{"compound": "ordered Sn0.25Si0.75O2", "space_group": "#12", "system": "+2% biaxial strain in the (010) plane", "method": "PBEsol", "lowest optical phonon at the zone centre (negative if imaginary) [cm⁻¹]": 125.9, "mean electronic relative permittivity": 3.783, "long-wavelength refractive index (mean over directions)": 1.945}
{"compound": "Cu3Au-type Pt3Ti", "system": "+2.4% biaxial strain in the (001) plane", "method": "MACE-MPA-0 (machine-learned potential)", "lowest optical phonon at the zone centre (negative if imaginary) [cm⁻¹]": 100.8}
{"compound": "BaSrTi2O6", "space_group": "Amm2", "method": "SevenNet-l3i5 (machine-learned potential)", "lowest optical phonon at the zone centre (negative if imaginary) [cm⁻¹]": -40.58}
{"compound": "Ba2OPbSr", "space_group": "#123", "system": "+3.6% biaxial strain in the (001) plane", "method": "PET-MAD-S 1.6 (machine-learned potential)", "lowest optical phonon at the zone centre (negative if imaginary) [cm⁻¹]": 39.07}
{"compound": "LaNi2SiZn", "space_group": "#107", "method": "PET-OMat-S (machine-learned potential)", "lowest optical phonon at the zone centre (negative if imaginary) [cm⁻¹]": 50.09}
{"compound": "PbZnTe2", "space_group": "P-4m2", "method": "PET-OMAD-S (machine-learned potential)", "lowest optical phonon at the zone centre (negative if imaginary) [cm⁻¹]": 26.74}
{"compound": "TaNbSi", "space_group": "P3m1", "method": "PET-OMAD-S (machine-learned potential)", "lowest optical phonon at the zone centre (negative if imaginary) [cm⁻¹]": 152.6}
{"compound": "BaCaLuAsO6", "space_group": "F-43m", "method": "MACE-MPA-0 (machine-learned potential)", "lowest optical phonon at the zone centre (negative if imaginary) [cm⁻¹]": -125.6}
{"compound": "2H-WSSe", "space_group": "P63mc", "system": "+3% shear strain between [1-100] and [11-20]", "method": "PBE+D3(BJ)", "lowest optical phonon at the zone centre (negative if imaginary) [cm⁻¹]": 27.74, "mean electronic relative permittivity": 12.48, "long-wavelength refractive index (mean over directions)": 3.533}
{"compound": "CdKN2Y", "space_group": "#115", "method": "PET-MAD-S 1.6 (machine-learned potential)", "lowest optical phonon at the zone centre (negative if imaginary) [cm⁻¹]": 59.75}
{"compound": "CaGeS2", "space_group": "#166", "method": "SevenNet-0 (machine-learned potential)", "lowest optical phonon at the zone centre (negative if imaginary) [cm⁻¹]": -108.4}
{"compound": "MgZnSSe", "space_group": "P3m1", "method": "PBEsol", "lowest optical phonon at the zone centre (negative if imaginary) [cm⁻¹]": 68.70}
{"compound": "4H-Ge", "space_group": "#194", "method": "GFN1-xTB (tight binding)", "lowest optical phonon at the zone centre (negative if imaginary) [cm⁻¹]": 41.64}
{"compound": "1T-HfSe2", "system": "+1% biaxial strain in the (0001) plane", "method": "vdW-DF2", "lowest optical phonon at the zone centre (negative if imaginary) [cm⁻¹]": 64.17}
{"compound": "TiGeO4", "space_group": "F-43m", "system": "at 1.5 GPa", "method": "MACE-MPA-0+D3(BJ) (machine-learned potential)", "lowest optical phonon at the zone centre (negative if imaginary) [cm⁻¹]": -109.3}
{"compound": "Cs2IPRb2", "space_group": "#166", "method": "PET-MAD-S 1.6 (machine-learned potential)", "lowest optical phonon at the zone centre (negative if imaginary) [cm⁻¹]": 28.37}
{"compound": "HfTe3", "system": "sheet", "method": "PBEsol", "remark": "doubtful: the k-mesh, or the interpolation on it, may be too coarse", "lowest optical phonon at the zone centre (negative if imaginary) [cm⁻¹]": -100.5}
{"compound": "Hg2S3Zn", "space_group": "#156", "method": "MACE-MPA-0 (machine-learned potential)", "lowest optical phonon at the zone centre (negative if imaginary) [cm⁻¹]": 24.64}
{"compound": "AuCoGe2Mn2", "space_group": "#187", "method": "MACE-MPA-0 (machine-learned potential)", "remark": "not the ground state", "lowest optical phonon at the zone centre (negative if imaginary) [cm⁻¹]": -96.92}
{"compound": "ordered Sn0.5Si0.5C", "space_group": "#186", "system": "on the lattice of PbSiC2", "method": "PET-OMat-S+D3(BJ) (machine-learned potential)", "lowest optical phonon at the zone centre (negative if imaginary) [cm⁻¹]": 84.43}
{"compound": "2H-AlCuO2", "space_group": "#194", "experiment": "AlCuO2 (R-3m): electronic permittivity = 5.1 (single crystal, in the basal plane, fit to refractive-index dispersion from interference fringes)", "method": "r2SCAN", "lowest optical phonon at the zone centre (negative if imaginary) [cm⁻¹]": 76.72, "mean electronic relative permittivity": 5.252}
{"compound": "ordered Sn0.5Si0.5O2", "space_group": "#65", "system": "+2.4% biaxial strain in the (010) plane", "method": "MACE-MPA-0 (machine-learned potential)", "lowest optical phonon at the zone centre (negative if imaginary) [cm⁻¹]": 171.2}
{"compound": "1T-PdTe2", "system": "+2.25% shear strain between [1-100] and [0001]", "method": "PBEsol", "lowest optical phonon at the zone centre (negative if imaginary) [cm⁻¹]": 75.93}
{"compound": "Ag2KPS4", "space_group": "#121", "system": "at 4 GPa", "method": "PBEsol", "lowest optical phonon at the zone centre (negative if imaginary) [cm⁻¹]": 12.45}